{"formula": "Sb2TeS5(110) slab", "sg": "Cmcm", "xc": "r²SCAN+rVV10", "remark": "perhaps lowered by a distortion", "surface formation energy [J/m^2]": 0.14}
{"formula": "vanadium disulfide(111) slab", "sg": "I-4m2", "xc": "r²SCAN", "remark": "perhaps lowered by a distortion", "surface formation energy [J/m^2]": 0.26}
{"formula": "barium metaniobate", "sg": "R3m", "xc": "r²SCAN", "max. k_t² [%]": 54.9, "highest longitudinal piezoelectric stress constant [C m⁻²]": 7.52, "highest e31,f of a substrate-clamped film [C m⁻²]": 17.22, "maximum longitudinal piezoelectric voltage coefficient [mV m/N]": 116.8, "maximum energy harvesting figure of merit e31,f²/ε [GPa]": 147.8, "hydrostatic charge constant (dh) [pC/N]": 20.2}
{"formula": "ScAlF6", "sg": "R-3", "xc": "HSE", "theoretical E_gap [eV]": 9.41}
{"formula": "Zr2BeGeTe", "sg": "P-6m2", "case": "element: Ge", "xc": "r²SCAN+rVV10, harmonic", "single-axis r.m.s. atomic displacement √⟨u²⟩ of Ge at T = 298 K (r2SCAN with van der Waals correction) [Å]": 0.062}
{"formula": "ZnBe4Se5", "sg": "I-4m2", "xc": "r²SCAN", "total magnetic moment per atom [μB/atom]": 0.00}
{"formula": "NaCu2Ga8", "sg": "I4/mmm", "xc": "r²SCAN", "total magnetic moment per atom [μB/atom]": 0.00}
{"formula": "ScTiOs2", "sg": "Fm-3m", "xc": "GGA-PBEsol", "crystal density [g/cm3]": 13.00, "energy above the convex hull of competing phases [meV atom⁻¹]": 45, "density of states at the Fermi level [per eV per atom]": 0.72}
{"formula": "GaSiS", "sg": "R-3m", "case": "temperature: 300", "xc": "HSE06+D3", "lattice thermal conductivity along the c axis at room temperature (BTE, HSE06) [W/m·K]": 3.86}
{"formula": "Y2SiO4(CO3)", "sg": "P-1", "xc": "r²SCAN", "theoretical E_gap [eV]": 5.58}
{"formula": "SmRhSe3", "sg": "Pnma", "xc": "r²SCAN", "remark": "4f moments left out", "total magnetic moment per atom [μB/atom]": 0.00}
{"formula": "BIBO (BiBO)", "xc": "r²SCANh", "theoretical E_gap [eV]": 5.23, "expt.": "band gap 4.55 eV (single crystal)"}